At the GFN1-xTB (tight binding) level, CuAu-ordered AsGa2P [P-4m2, #115] shows a mean atomic volume of 23 Å³/atom.

When Al (Fm-3m) is measured, the volume is 16.60 Å³/atom (diffraction). According to EAM (force field), Al [Fm-3m] has a mean atomic volume of 17 Å³/atom.

Experimentally, unstrained Bi2O2Se (I4/mmm) has a volume of 18.49 Å³/atom (diffraction). At the PBEsol level, Bi2O2Se [I4/mmm] (+1.6% biaxial strain in the (110) plane) shows a mean atomic volume of 19 Å³/atom.

According to EAM (force field), Co9Fe [P-6m2, #187] has a mean atomic volume of 11 Å³/atom.

Experimentally, unstrained Ag2O (Pn-3m) has a volume of 17.98 Å³/atom (diffraction). According to PBEsol, cubic Ag2O (-1.6% biaxial strain in the (110) plane) has a mean atomic volume of 17 Å³/atom.

According to MACE-MPA-0 (machine-learned potential), Ag5Ba2LaSe6 [C2/m, #12] has a mean atomic volume of 27 Å³/atom.

When BaO3Zr (Pm-3m) is measured, the volume is 14.73 Å³/atom (diffraction). According to PBE, cubic BaO3Zr [Pm-3m, #221] has a mean atomic volume of 15 Å³/atom.

Measurements on unstrained Ga3Ta (I4/mmm) find a volume of 16.05 Å³/atom (diffraction). According to PET-OMAD-S (machine-learned potential), TiAl3-type Ga3Ta (+1% biaxial strain in the (001) plane) has a mean atomic volume of 16 Å³/atom.

At the GFN1-xTB (tight binding) level, Ge5Si3 [R3m, #160] (-1.5% biaxial strain in the (0001) plane) shows a mean atomic volume of 23 Å³/atom.

At the SevenNet-l3i5 (machine-learned potential) level, FeSi-type RuSi shows a mean atomic volume of 13 Å³/atom.

According to r2SCAN, Ga2Sr [P6/mmm, #191] has a mean atomic volume of 26 Å³/atom.

According to SevenNet-l3i5 (machine-learned potential), RhAuCu2Zn4 [Pmmm] has a mean atomic volume of 14 Å³/atom.